Simulation summary

ZnCdCuO<sub>3</sub> in No. 44; GGA-PBE; max. atomic spin moment m<sub>s</sub> 0.588 μ_B
Ga<sub>2</sub>PdLi in No. 225; DFT-LDA; volume 13.6 Å^3/atom; vs experiment: volume 13.87 Å³/atom (diffraction)
Ca<sub>2</sub>SnO<sub>4</sub> (calcium orthostannate) in No. 55; GGA-PBE; calculated band gap 2.75 eV; vs experiment: band gap 5.05 eV
rock-salt magnesium oxide, uniaxially strained by +3% along [111]; GW (G0W0@PBE); calculated band gap 6.47 eV; vs experiment: unstrained MgO (Fm-3m): band gap 7.7 eV (direct, optical)
ordered PbCl<sub>0.4</sub>Br<sub>1.6</sub> in No. 85; GGA-PBE; calculated min. direct gap 2.573 eV
ordered W<sub>0.5</sub>Mo<sub>0.5</sub>S<sub>2</sub>, 2D slab, in-plane strain: +1%, biaxial; HSE06@PBE; calculated band gap 2.09 eV
Zn<sub>6</sub>SeS<sub>2</sub>Te<sub>3</sub> in No. 157, -1.6% biaxial strain parallel to (0001); HSE06@PBE; calculated min. direct gap 1.166 eV
ZnSnCaO<sub>3</sub> in No. 99, pressure: 4 GPa; rev-vdW-DF2; volume 14.2 Å^3/atom
CdHgS2 in P3m1, +1% uniaxial strain along [11-20]; GGA-PBEsol; volume 25.2 Å^3/atom
TiMoN2 in R-3m, at 6 GPa; GGA-PBE; DOS near E<sub>F</sub> (about ±0.2 eV) 0.543 states/eV per atom; avg. Fermi velocity v<sub>F</sub> 5.405 10⁵ m/s
RuIr2NbO8 in Cmm2, -1.6% uniaxial strain along [001]; MACE-MPA-0 (machine-learned potential); E<sub>strain</sub> 1.536 meV atom⁻¹; uniaxial tensile stress (negative in compression) -2.575 GPa
ordered CdSe<sub>0.5</sub>Te<sub>0.5</sub> in No. 160; GGA-PBE; energy relative to the P-4m2 phase 3.56 meV atom⁻¹
TaAl<sub>3</sub>O<sub>7</sub> in No. 65; GGA-PBE; volume 10.7 Å^3/atom
Au<sub>6</sub>Cs<sub>4</sub>S<sub>5</sub> in No. 157, uniaxially strained by +1% along [0001]; r²SCAN; volume 33.6 Å^3/atom; vs experiment: unstrained Au6Cs4S5 (P31m): volume 32.04 Å³/atom (diffraction)
HgZnTe2 in P3m1; Stillinger-Weber (force field); volume 30.9 Å^3/atom
orthorhombic ordered Sr0.5Ca0.5CO3 in Pmc2_1, +2.25% biaxial strain in the (001) plane; r²SCAN; E<sub>strain</sub> 3.745 meV atom⁻¹; average in-plane stress (σ<sub>xx</sub> + σ<sub>yy</sub>)/2 (tensile > 0) 2.346 GPa
CdBaPF in No. 129; GGA-PBEsol; density 5.722 g/cm3; average nearest-neighbor distance 2.655 Å; unit cell dimension a 4.298 Å; lattice constant c 9.416 Å; mean P-site bond distance (CN = 4) 2.682 Å; vs experiment: a = 4.33 Å (powder)
Sn2Ge2SeS2Te in Pm, Pm order with 44% unlike pairs; WC (remark: doubtful: it includes the strain energy of another functional's geometry); energy measured from that of the Pm ordering with an unlike-pair fraction of 67% -2.378 meV atom⁻¹
Sn<sub>2</sub>Cu<sub>3</sub>Ni<sub>3</sub> in No. 25, pressure: 4 GPa; GGA-PBE; volume 13.3 Å^3/atom
TiGe2O6 in C2, +3% uniaxial strain along [001], other dimensions held; GGA-PBEsol; electron effective mass 1.50 m_0
Al<sub>2</sub>Ga<sub>3</sub>As<sub>3</sub>Sb<sub>2</sub> in No. 119, pressure: 1.5 GPa; CHGNet 0.3.0+D3(BJ) (machine-learned potential) (remark: without LO-TO splitting); highest Γ-point phonon frequency 293 cm^-1
beta-HGaO<sub>2</sub>, +2% biaxial strain parallel to (001); r²SCAN; E<sub>strain</sub> 6.282 meV atom⁻¹; average in-plane stress (σ<sub>xx</sub> + σ<sub>yy</sub>)/2 (tensile > 0) 6.098 GPa
Co<sub>3</sub>Cd<sub>3</sub>B<sub>4</sub>O<sub>12</sub> in No. 146; PBE+U; unit cell dimension a 8.514 Å; lattice constant c 12.89 Å
PHF<sub>2</sub> in No. 19, -0.75% biaxial strain parallel to (001); rev-vdW-DF2 (remark: doubtful); electron effective mass 0.98 m_0
ordered In<sub>0.875</sub>Al<sub>0.125</sub>As in No. 111; SCAN; calculated min. direct gap 0.172 eV
ordered Mg<sub>0.25</sub>Zn<sub>0.75</sub>O in No. 26, Pmc21-type order, 33% pairs of dissimilar atoms; GGA-PBE; ΔH<sub>f</sub> -1.75 eV/atom
Sr2TiFeO6 in Fm-3m, -1.5% uniaxial strain along [110]; GGA-PBEsol (remark: doubtful); DOS near E<sub>F</sub> (about ±0.2 eV) 0.317 states/eV per atom; spin polarization ratio near the Fermi energy -99.17 %; max. atomic spin moment m<sub>s</sub> 1.552 μ_B; E<sub>strain</sub> 2.375 meV atom⁻¹; uniaxial tensile stress (negative in compression) -4.549 GPa
HfPbO<sub>2</sub>S in No. 123; LAK; volume 17.7 Å^3/atom
Ga2NBr in P3m1; rVV10 (remark: doubtful: the gap is so narrow that the bands may be crossed or inverted); calculated min. direct gap 0.322 eV
V<sub>3</sub>C<sub>2</sub>F in No. 115, +1.2% biaxial strain parallel to (001); PET-OMat-S (machine-learned potential); E<sub>strain</sub> 527.9 meV atom⁻¹; average in-plane stress (σ<sub>xx</sub> + σ<sub>yy</sub>)/2 (tensile > 0) 4.116 GPa
Ta<sub>2</sub>NbTi<sub>2</sub>C<sub>5</sub> in No. 160; GGA-PBEsol; unit cell dimension a 3.108 Å; lattice constant c 37.93 Å; density 9.588 g/cm3; average nearest-neighbor distance 2.187 Å; shortest bond length from Ti to its first coordination sphere 2.169 Å; first-shell Ti bond distance (max.) 2.182 Å
smithsonite (zinc carbonate) in No. 167; GGA-PBEsol; density 4.454 g/cm3; average nearest-neighbor distance 1.456 Å; unit cell dimension a 4.665 Å; lattice constant c 14.88 Å; mean Zn-site bond distance (CN = 6) 2.105 Å; vs experiment: density 4.434 g/cm³ (smithsonite, from X-ray cell), a = 4.653 Å (smithsonite)